Simulation summary

Within LDA, MnNiS2 (P4/mmm) is found to have a magnetization M of 0.91 μB per atom.
Within PBE+U, BaLuMn4O7 (Cc) is found to have a magnetization M of 0.08 μB per atom.
Within PBEsol, Fe2MnNi5Pt4 (P4mm) (+3% axial strain along [001] at fixed cross-section) is found to have a magnetization M of 1.17 μB per atom.
huntite-type B4Fe3LaO12 (biaxially strained by +1.5% in the (0001) plane, cell otherwise fixed) was studied in PBEsol+U (remark: not the ground state), where its magnetization M equals 0.75 μB per atom.
Experimentally, unstrained GdCl3 (P63/m) has a saturation moment per atom of 1.75 μB. hexagonal gadolinium trichloride (uniaxially strained by +2% along [0001]) was studied in revPBE, where its magnetization M equals 1.75 μB per atom.
Fe2Si (P63/mmc) was studied in PBE, where its magnetization M equals 1.14 μB per atom.
CoSO4 (cobaltous sulfate) (Cmcm) was studied in r2SCAN, where its magnetization M equals 0.50 μB per atom.
Experimentally, FeNi3 (Cu3Au type, Pm-3m) has a saturation moment per atom of 1.2 μB (ordered, approximate). FeNi3 (P4/mmm) was studied in vdW-DF2, where its magnetization M equals 1.09 μB per atom.
BiMn2O6Sc (R3) (-1.6% biaxial strain parallel to (0001)) was studied in HSE06, where its magnetization M equals 0.80 μB per atom.
Within r2SCAN, Mn (elemental manganese) (Im-3m) (remark: not the ground state; doubtful) is found to have a magnetization M of 1.14 μB per atom.
In the lab, unstrained CrBr3 (R-3) shows a saturation moment per atom of 0.7125 μB (single crystal, 2 K, magnetometry). CrBr3 (R-3) (-1.5% uniaxial strain along [1-100]) was studied in rev-vdW-DF2, where its magnetization M equals 0.75 μB per atom.
Within PBEsol, Co2CuHf (P3m1) is found to have a magnetization M of 0.82 μB per atom.
La3O9Sc2Ti (Cmmm) was studied in WC, where its magnetization M equals 0.03 μB per atom.
hexagonal barium vanadium trisulfide was studied in PBE, where its magnetization M equals 0.15 μB per atom.
O8V3W (Cmmm) (fixed Nb3WO8 cell) was studied in optB86b-vdW, where its magnetization M equals 0.41 μB per atom.
Within HSE06, a sheet of TiBr3 is found to have a magnetization M of 0.25 μB per atom.
Within AM05, an isolated sheet of VOCl (vanadium oxymonochloride) is found to have a magnetization M of 0.67 μB per atom.
Within PBE, La2MgNi2 (P4/mbm) is found to have a magnetization M of 0.00 μB per atom.
Within PW91, Ni2Pd (C2/c) (biaxially strained by +1.6% in the (010) plane, cell otherwise fixed) is found to have a magnetization M of 0.55 μB per atom.
Within r²SCAN+rVV10, PtSe2Te2V (P2/m) is found to have a magnetization M of 0.26 μB per atom.
Within BLYP, Cd2CrGe2 (Imm2) (fixed Hg2CrGe2 cell) is found to have a magnetization M of 0.80 μB per atom.
WNbIr2Co4 (Amm2) was studied in LDA (remark: doubtful), where its magnetization M equals 0.00 μB per atom.
TiTaO4 (I-4m2) (-1.5% uniaxial strain along [100]) was studied in PBE, where its magnetization M equals 0.13 μB per atom.
Within PBEsol, MnO4Ti2 (Fd-3m) is found to have a magnetization M of 0.53 μB per atom.